Simulation summary

Y,V-codoped polar orthorhombic HfO2 (Pca2₁) with 3.12% Y and 3.12% V on the cation sites (relaxed lattice parameters and positions (zero stress), one Hf30YVO64 SQS, no configurational averaging) was studied in r²SCAN+rVV10 (remark: not checked against measurements), where its lattice constant a equals 5.252 angstrom, its b equals 5.019 angstrom and its c-axis lattice constant equals 5.050 angstrom.
zinc blende Zn0.67Mg0.33O with uncompensated vacancies on 4.17% of the O sites (relaxed lattice parameters and positions (zero stress), one Zn32Mg16O46 SQS, no configurational averaging) was studied in r²SCAN (remark: not checked against measurements), where its lattice constant a equals 4.526 angstrom.
Within r²SCAN, rock salt AlN with Li on 12.5% of the cation sites and V on 12.5% of the cation sites (stress-free, one quasi-random Al36Li6V6N48 cell) (remark: not checked against measurements) is found to have a lattice constant a of 4.066 angstrom.
8-formula-unit perovskite BaTiO3 supercell with 4 K for Ba and 4 Nb for Ti (single SQS, fully relaxed, space group Cc, pseudocubic a ≤ b ≤ c) was studied in r²SCAN+rVV10 (remark: not checked against measurements), where its a equals 4.004 angstrom, its lattice constant b equals 4.012 angstrom, its c lattice parameter equals 4.012 angstrom, its cell volume divided by the number of formula units equals 64.44 Å^3, its average bond angle at the anions bridging octahedra equals 175.6 degrees and its maximum deviation of the cell angles from 90° equals 0.1 degrees.
Within GGA-PBEsol, Mo3Si [Pm-3n] (structure type: Cr3Si) is found to have an a of 4.863 angstrom. Experimentally, it has a = 4.89 Å.
zinc blende GaN with P on 4.17% of the anion sites (σ = 0, Ga48P2N46 supercell) was studied in GGA-PBEsol (remark: not checked against measurements), where its lattice constant a equals 4.537 angstrom.
Within GGA-PBEsol, planar-constrained hexagonal h-Al0.75Sc0.25N with 8.33% of the cations replaced by Mg and 8.33% by Hf (relaxed lattice parameters and positions (zero stress), one Al28Sc12Hf4Mg4N48 SQS, no configurational averaging) (remark: not checked against measurements) is found to have a lattice constant a of 3.460 angstrom and a c-axis lattice constant of 4.311 angstrom.
Within LDA, layered hexagonal (held flat) AlN with Mg on 25% of the cation sites and Hf on 25% of the cation sites, with the dopants filling whole columns along c (stress-free, Al24Mg12Hf12N48 cell) (remark: not checked against measurements) is found to have a lattice constant a of 3.432 angstrom and a c-axis lattice constant of 4.352 angstrom.
europium-doped HfO2 in the polar Pca2_1 phase, Eu on 18.8% of cation sites with compensating V_O on 4.69% of O sites (relaxed lattice parameters and positions (zero stress), one Hf26Eu6O61 SQS, no configurational averaging) was studied in GGA-PBEsol (remark: not checked against measurements; the polar phase is strongly distorted; a more distorted form of the stress-free polar phase is lower), where its lattice constant a equals 5.227 angstrom, its b equals 5.125 angstrom and its c-axis lattice constant equals 5.150 angstrom.
In/Y co-doped rocksalt AlN with 4.17% In and 4.17% Y on the cation sites (relaxed lattice parameters and positions (zero stress), one Al44In2Y2N48 SQS, no configurational averaging) was studied in GGA-PBEsol (remark: not checked against measurements), where its lattice constant a equals 4.124 angstrom.
Within LDA, calcium-doped zinc blende Zn0.67Mg0.33O, 4.17 at.% on the cation sublattice (relaxed lattice parameters and positions (zero stress), one Zn30Mg16Ca2O48 SQS, no configurational averaging) (remark: not checked against measurements) is found to have a lattice constant a of 4.520 angstrom.
Within GGA-PBEsol, a rocksalt MgO/ZnO (110) superlattice (period of 1 + 1 cation planes, relaxed to zero stress, P4/mmm symmetry, axes apc ≤ bpc) (remark: not checked against measurements) is found to have an a of 4.244 angstrom, a lattice constant b of 4.244 angstrom, a c lattice parameter of 4.235 angstrom and a cell volume divided by the number of formula units of 19.07 Å^3.
Within r²SCAN+rVV10, B-doped anatase TiO2 (3 B substituting for Ti and 1 interstitial B per 12 formula units) (energetically preferred among sampled configurations, mechanically free, P1 structure, axes a ≤ b of the anatase parent cell) (remark: not checked against measurements) is found to have an a of 3.747 angstrom, a lattice constant b of 3.790 angstrom, a c lattice parameter of 9.744 angstrom, a cell volume divided by the number of formula units of 34.58 Å^3 and a maximum deviation of the cell angles from 90° of 1.5 degrees.
Within r²SCAN+rVV10, rock salt AlN with B on 8.33% of the cation sites and Y on 8.33% of the cation sites (stress-free, one quasi-random Al40B4Y4N48 cell) (remark: not checked against measurements) is found to have a lattice constant a of 4.151 angstrom.
perovskite BaTiO3 with 1 Sc for Ti and 1 Nb for Ti in 8 formula units (lowest arrangement found, stress-free, space group Cm, pseudocubic axes a ≤ b ≤ c) was studied in GGA-PBEsol (remark: not checked against measurements), where its a equals 4.005 angstrom, its lattice constant b equals 4.005 angstrom, its c lattice parameter equals 4.052 angstrom, its cell volume divided by the number of formula units equals 65.01 Å^3, its average bond angle at the anions bridging octahedra equals 173.5 degrees and its maximum deviation of the cell angles from 90° equals 0.1 degrees.
Within RPBE, tetragonal WB is found to have an a of 3.1558 angstrom and a c lattice constant of 17.0566 angstrom. As measured, WB (I41/amd) has a = 3.115, c = 16.93 Å (α, MoB type).
B1-phase Zn0.67Mg0.33O with Sr occupying 16.7% of cation sites (relaxed lattice parameters and positions (zero stress), one Zn24Mg16Sr8O48 SQS, no configurational averaging) was studied in GGA-PBEsol (remark: not checked against measurements), where its lattice constant a equals 4.455 angstrom.
Within GGA-PBEsol, perovskite KTaO3 with 1 Na for K in 8 formula units (stress-free, space group Pm-3m, pseudocubic axes a ≤ b ≤ c) (remark: not checked against measurements) is found to have an a of 3.982 angstrom, a lattice constant b of 3.982 angstrom, a c lattice parameter of 3.982 angstrom, a cell volume divided by the number of formula units of 63.13 Å^3 and an average bond angle at the anions bridging octahedra of 179.6 degrees.
barium-doped Hf0.75Zr0.25O2 in the polar Pca2_1 phase, Ba on 6.25% of cation sites with compensating V_O on 3.12% of O sites (relaxed lattice parameters and positions (zero stress), one Hf23Zr7Ba2O62 SQS, no configurational averaging) was studied in r²SCAN+rVV10 (remark: not checked against measurements), where its lattice constant a equals 5.288 angstrom, its b equals 5.023 angstrom and its c-axis lattice constant equals 5.111 angstrom.
Within LDA, planar-constrained hexagonal h-AlN with 8.33% of the cations replaced by Ca and 8.33% by Zr (εxx = εyy = -3% referred to the wurtzite phase's (0001) plane, one SQS realization, Al40Ca4Zr4N48) (remark: not checked against measurements) is found to have a lattice constant a of 3.093 angstrom and a c-axis lattice constant of 4.740 angstrom.
B1-phase ZnO with Mn occupying 16.7% of cation sites (relaxed lattice parameters and positions (zero stress), one Zn40Mn8O48 SQS, no configurational averaging) was studied in r²SCAN (remark: not checked against measurements), where its lattice constant a equals 4.296 angstrom.
zinc blende GaN co-doped with 4.17% Li and 4.17% Nb on the cation sites (relaxed lattice parameters and positions (zero stress), one Ga44Li2Nb2N48 SQS, no configurational averaging) was studied in r²SCAN (remark: not checked against measurements), where its lattice constant a equals 4.517 angstrom.
anatase-structured TiO2–SnO2 ordered as a (001) superlattice (2/1 cation-layer repeat, stress σ = 0, SG I41/amd, ideal anatase axes, a ≤ b) was studied in r²SCAN+rVV10 (remark: not checked against measurements), where its a equals 3.824 angstrom, its lattice constant b equals 3.824 angstrom, its c lattice parameter equals 9.948 angstrom and its cell volume divided by the number of formula units equals 36.37 Å^3.
zinc blende AlN co-doped with 8.33% Sr and 8.33% Zr on the cation sites (relaxed lattice parameters and positions (zero stress), one Al40Sr4Zr4N48 SQS, no configurational averaging) was studied in r²SCAN+rVV10 (remark: not checked against measurements), where its lattice constant a equals 4.505 angstrom.
Within LDA, a rocksalt SrO/BaO (111) superlattice (space group R-3m, 2 then 2 cation planes repeated, stress-free, pseudocubic axes c ≥ b ≥ a) (remark: not checked against measurements) is found to have an a of 5.254 angstrom, a lattice constant b of 5.254 angstrom, a c lattice parameter of 5.254 angstrom, a cell volume divided by the number of formula units of 36.26 Å^3 and a maximum deviation of the cell angles from 90° of 0.3 degrees.
zinc blende ZnO co-doped with 4.17% Li and 4.17% B on the cation sites (relaxed lattice parameters and positions (zero stress), one Zn44Li2B2O48 SQS, no configurational averaging) was studied in r²SCAN+rVV10 (remark: not checked against measurements), where its lattice constant a equals 4.486 angstrom.
rutile TiO2 with 1 Bi for Ti and 1 Ta for Ti in 16 formula units (lowest arrangement found, stress-free, space group C2, the ideal rutile cell's axes a ≤ b) was studied in LDA (remark: not checked against measurements; the rutile cell can't hold a distortion that may lower it), where its a equals 4.600 angstrom, its lattice constant b equals 4.600 angstrom, its c lattice parameter equals 2.971 angstrom, its cell volume divided by the number of formula units equals 31.44 Å^3 and its maximum deviation of the cell angles from 90° equals 0.3 degrees.
Within HSE, polar orthorhombic (Pca21) Hf0.5Zr0.5O2 with C on 3.12% of the anion sites and compensating vacancies on 3.12% of the O sites (stress-free, one quasi-random Hf16Zr16C2O60 cell) (remark: not checked against measurements) is found to have a lattice constant a of 5.230 angstrom, a b of 5.070 angstrom and a c-axis lattice constant of 5.092 angstrom.
Within LDA, Mg-doped rock-salt SrO (4 Mg replacing Sr in 16 formula units) (one special quasirandom structure, stress-free, space group P1, pseudo-cubic axes ordered a ≤ b ≤ c) (remark: not checked against measurements) is found to have an a of 4.890 angstrom, a lattice constant b of 4.896 angstrom, a c lattice parameter of 4.952 angstrom, a cell volume divided by the number of formula units of 29.64 Å^3 and a maximum deviation of the cell angles from 90° of 0.5 degrees.
Within r²SCAN+rVV10, La,V-codoped polar orthorhombic HfO2 (Pca2₁) with 6.25% La and 6.25% V on the cation sites (relaxed lattice parameters and positions (zero stress), one Hf28La2V2O64 SQS, no configurational averaging) (remark: not checked against measurements) is found to have a lattice constant a of 5.290 angstrom, a b of 5.044 angstrom and a c-axis lattice constant of 5.085 angstrom.
perovskite PbTiO3 ((110) film at 0% biaxial strain, space group P1, pseudocubic axes a ≤ b) was studied in LDA (remark: not checked against measurements), where its a equals 3.850 angstrom, its lattice constant b equals 3.996 angstrom, its c lattice parameter equals 3.923 angstrom, its cell volume divided by the number of formula units equals 60.35 Å^3, its average bond angle at the anions bridging octahedra equals 168.6 degrees and its maximum deviation of the cell angles from 90° equals 0.2 degrees.
Within LDA, zinc blende Al0.75Sc0.25N with Zn on 8.33% of the cation sites and Hf on 8.33% of the cation sites (stress-free, one quasi-random Al28Sc12Hf4Zn4N48 cell) (remark: not checked against measurements) is found to have a lattice constant a of 4.516 angstrom.